Computed values

Pt<sub>6</sub>InP [P4/mmm] / PBE / V/N: 15.9 Å³/atom
Ag2MnSn [Fm-3m] / PET-OMat-S (machine-learned potential) / lowest q = 0 optical phonon frequency ν<sub>opt</sub> (minus sign if imaginary): 95.25 cm⁻¹
Ga<sub>2</sub>ScB<sub>3</sub>As<sub>6</sub> [P3m1] / PET-OMAD-S (machine-learned potential) (remark: without LO-TO splitting) / highest phonon wavenumber at q = 0 (without LO–TO splitting): 654 cm⁻¹
MoSn3S8 [R-3m] / PBE / V/N: 24.0 Å³/atom
beta-MoGe2 [I4/mmm], +1% biaxial strain in the (001) plane, other dimensions held / PET-OMat-S (machine-learned potential) / lowest q = 0 optical phonon frequency ν<sub>opt</sub> (minus sign if imaginary): 162.7 cm⁻¹
ordered Ge<sub>0.5</sub>Si<sub>0.5</sub>O<sub>2</sub> [I4<sub>1</sub>md], constrained to the SnSiO<sub>4</sub> lattice / SCAN / orientationally averaged effective hole mass (harmonic average): 1.477 m_0
monoclinic cobalt monogermanide [C2/m], +2.4% isotropic strain within the (001) plane / PBE / electronic density of states near the Fermi level (within about 0.2 eV): 0.597 states/eV per atom
RbFe<sub>2</sub>S<sub>3</sub> [Cmcm], ε_[100] = +0.8%, uniaxial / PBE / unit-cell parameter a: 9.251 Å / unit cell dimension b: 11.52 Å / unit-cell edge length c: 5.171 Å / volumetric mass density: 3.535 g/cc / ⟨d<sub>NN</sub>⟩: 2.361 Å / shortest bond length from S to its first coordination sphere: 2.134 Å [experimental value: RbFe2S3 (Cmcm): a = 9.22, b = 11.243, c = 5.445 Å (diffraction, on the paper's own axes)]
AgGaSSe [Pc], P1 order with 50% unlike pairs / PET-OMAD-S (machine-learned potential) / transverse sound velocity v<sub>t</sub> of the polycrystalline aggregate: 1.831 km s⁻¹ / elastic-constant Debye temperature T<sub>D</sub>: 217.4 K
TaWO<sub>4</sub> [Cmmm] / PET-OMAD-S (machine-learned potential) / compression modulus: 277 GPa
ordered Ga<sub>2</sub>Se<sub>1.5</sub>Te<sub>1.5</sub> [C2/m] / LDA / electronic density of states near the Fermi level (within about 0.2 eV): 0.310 states/eV per atom
Al<sub>2</sub>CoCu [P4/mmm], ε_[110] = +1.6%, uniaxial / PBEsol / average lateral strain: -0.510 %
ZrV3Si2Ge2 [Pm], on the lattice of ZrTi3Si2Ge2 / r2SCAN / total magnetic moment per atom: 0.44 μB/atom
HfSiC<sub>2</sub> [P6<sub>3</sub>mc] / PBE / E<sub>form</sub>: -0.03 eV per atom
SrAg<sub>2</sub>As<sub>2</sub> [P4/nmm], constrained to the SrPt<sub>2</sub>As<sub>2</sub> lattice / PBEsol (remark: doubtful) / electronic density of states near the Fermi level (within about 0.2 eV): 0.373 states/eV per atom
Ga4Se3S, sheet, -0.5% biaxial strain in its plane / SCAN / E<sub>vac</sub> − E<sub>CBM</sub>: 3.55 eV
ordered PbS<sub>0.9</sub>Se<sub>0.1</sub> [C2/m], ε_[001] = +3%, uniaxial / PBEsol / V/N: 26.2 Å³/atom
HgCl [I4/mmm] / r2SCAN+rVV10 / C<sub>44</sub>: 9.37 GPa [experimental value: C44 = 8.46 GPa (calomel, single crystal, 293 K)]
trigonal tellurium [P3<sub>1</sub>21], (0001) biaxial strain, ε<sub>∥</sub> = +1%, ε<sub>⊥</sub> = 0 / GW (G0W0@PBEsol) / calculated E<sub>gap</sub>: 0.49 eV [experimental value: unstrained Te (P3121): band gap = 0.33 eV (298 K)]
AgZrS2 [R3m] / PET-OMat-S (machine-learned potential) / V/N: 19.6 Å³/atom
YGa<sub>3</sub> [Pm-3m], constrained to the ScGa<sub>3</sub> lattice / r2SCAN (remark: without LO-TO splitting) / highest phonon wavenumber at q = 0 (without LO–TO splitting): 254 cm⁻¹
hafnium carbide [R3m], +2.4% isotropic strain within the (11-20) plane / PBEsol / energy relative to the unstrained structure: 9.714 meV/atom / average in-plane normal stress (+ tensile, − compressive): 4.577 GPa
LaScY2O6 [P3m1] / PBE / E<sub>form</sub>: -3.42 eV per atom
BaSnS2 [P21/c], +2% biaxial strain in the (010) plane / LDA / V/N: 27.8 Å³/atom [experimental value: unstrained BaSnS2 (P21/c): volume = 28.57 Å³/atom (diffraction)]